DFT results

When LaHI2 (R3m) is calculated with rVV10 (remark: without LO-TO splitting), the highest optical phonon frequency at Γ is 869 1/cm.

We ran GGA-PBEsol on AlB4N5 (I-4m2) (remark: without LO-TO splitting) and found that its highest optical phonon frequency at Γ is 1189 1/cm.

When PbCd3S2Te2 (P3m1) (on the lattice of HgCd3S2Te2) is calculated with MACE-MPA-0 (machine-learned potential) (remark: without LO-TO splitting), the highest optical phonon frequency at Γ is 240 1/cm.

We ran GGA-PBEsol on TaAlPb2O6 (Fm-3m) ((001) biaxial strain, ε = -2%) (remark: without LO-TO splitting) and found that its highest optical phonon frequency at Γ is 864 1/cm.

We ran PET-OMat-S (machine-learned potential) on ordered Si0.5Ge0.5 (Imm2) (-2.4% (001) biaxial strain, out-of-plane dimension fixed) (remark: without LO-TO splitting) and found that its highest optical phonon frequency at Γ is 470 1/cm. In experiments on Si0.5Ge0.5 (diamond-type random alloy, Fd-3m), the highest zone-centre phonon is 490 cm⁻¹ (film, 300 K, Raman scattering).

We ran PET-OMat-S (machine-learned potential) on Zn3LaGe (I4mm) (remark: without LO-TO splitting) and found that its highest optical phonon frequency at Γ is 217 1/cm.

When Nb3TiB4 (Pmm2) is calculated with PET-OMAD-S (machine-learned potential) (remark: without LO-TO splitting), the highest optical phonon frequency at Γ is 638 1/cm.

We ran r²SCAN on PbSn4Se5 (I4/m) (at 2 GPa) (remark: without LO-TO splitting) and found that its highest optical phonon frequency at Γ is 136 1/cm.

We ran GGA-PBEsol on tungsten diboride (R-3m) (remark: without LO-TO splitting) and found that its highest optical phonon frequency at Γ is 923 1/cm.

We ran rVV10 on Pt2S3Se (Pm) (remark: without LO-TO splitting) and found that its highest optical phonon frequency at Γ is 315 1/cm.

We ran PET-OMAD-S (machine-learned potential) on Ba2ZrSnO6 (I4/m) (remark: without LO-TO splitting) and found that its highest optical phonon frequency at Γ is 753 1/cm.

When ordered ScSi0.5Ge0.5Se3 (R3) ((0001) biaxial strain, ε = -1.5%) is calculated with MACE-MPA-0+D3(BJ) (machine-learned potential) (remark: without LO-TO splitting), the highest optical phonon frequency at Γ is 448 1/cm.

When Y2SSe2 (Immm) is calculated with PET-OMAD-S (machine-learned potential) (remark: without LO-TO splitting), the highest optical phonon frequency at Γ is 275 1/cm.

When Ir3Mg (Imm2) ((001) biaxial strain, ε = -1.5%) is calculated with GGA-PBEsol (remark: without LO-TO splitting), the highest optical phonon frequency at Γ is 367 1/cm.

When Pt3Te2 (R32) is calculated with HSE (remark: without LO-TO splitting), the highest optical phonon frequency at Γ is 186 1/cm.

When LiO2Cl (Cmcm) is calculated with DFT-LDA (remark: doubtful: it relaxed to a cell whose proportions differ from the given one's by over 8%; without LO-TO splitting), the highest optical phonon frequency at Γ is 826 1/cm.

When InRh4HfMg2 (P4/mmm) is calculated with GGA-PBEsol (remark: without LO-TO splitting), the highest optical phonon frequency at Γ is 313 1/cm.

We ran r²SCAN on ordered In0.25Ga0.75As0.25Sb0.75 (R3m) (remark: without LO-TO splitting) and found that its highest optical phonon frequency at Γ is 248 1/cm.

When Ag5Sn (R32) is calculated with HSE (remark: without LO-TO splitting), the highest optical phonon frequency at Γ is 152 1/cm.

We ran PET-OMat-S (machine-learned potential) on MgSr2Se3 (P-3m1) (remark: without LO-TO splitting) and found that its highest optical phonon frequency at Γ is 250 1/cm.

We ran HSE on ordered In0.5Ga0.5P0.5As0.5 (R3m) (remark: without LO-TO splitting) and found that its highest optical phonon frequency at Γ is 361 1/cm.

We ran HISS+SOC on VCu2AgSe4 (P-42m) (remark: without LO-TO splitting) and found that its highest optical phonon frequency at Γ is 361 1/cm.

We ran SOGGA11 on AlCuNi2 (P4/mmm) (remark: without LO-TO splitting) and found that its highest optical phonon frequency at Γ is 287 1/cm.

We ran r²SCAN on AlFe2Zr2 (Immm) (remark: without LO-TO splitting) and found that its highest optical phonon frequency at Γ is 338 1/cm.

When ZnPdPt (I4mm) is calculated with GGA-PBEsol (remark: without LO-TO splitting), the highest optical phonon frequency at Γ is 227 1/cm.

When zirconium molybdate (Pmn21) (uniaxially strained by -1% along [010]) is calculated with r²SCAN (remark: without LO-TO splitting), the highest optical phonon frequency at Γ is 1016 1/cm.

When Ag6SrF8 (R-3) is calculated with r²SCAN (remark: doubtful: it relaxed to a cell whose proportions differ from the given one's by over 8%; without LO-TO splitting), the highest optical phonon frequency at Γ is 366 1/cm.

When ordered Cs0.5Rb0.5AuO2 (Amm2) (at 1 GPa) is calculated with GGA-PBEsol (remark: without LO-TO splitting), the highest optical phonon frequency at Γ is 605 1/cm.

We ran PET-OMAD-S (machine-learned potential) on IrTiSi (Pnma) (remark: without LO-TO splitting) and found that its highest optical phonon frequency at Γ is 442 1/cm.

We ran r²SCAN on Pd5FeRu2 (I4/mmm) (remark: not the ground state; doubtful; without LO-TO splitting) and found that its highest optical phonon frequency at Γ is 219 1/cm.

When InRh5CoMo (Pmmm) is calculated with PET-OMat-S (machine-learned potential) (remark: without LO-TO splitting), the highest optical phonon frequency at Γ is 238 1/cm.

We ran MACE-MPA-0 (machine-learned potential) on Y2AuO2 (I4/mmm) (remark: without LO-TO splitting) and found that its highest optical phonon frequency at Γ is 473 1/cm.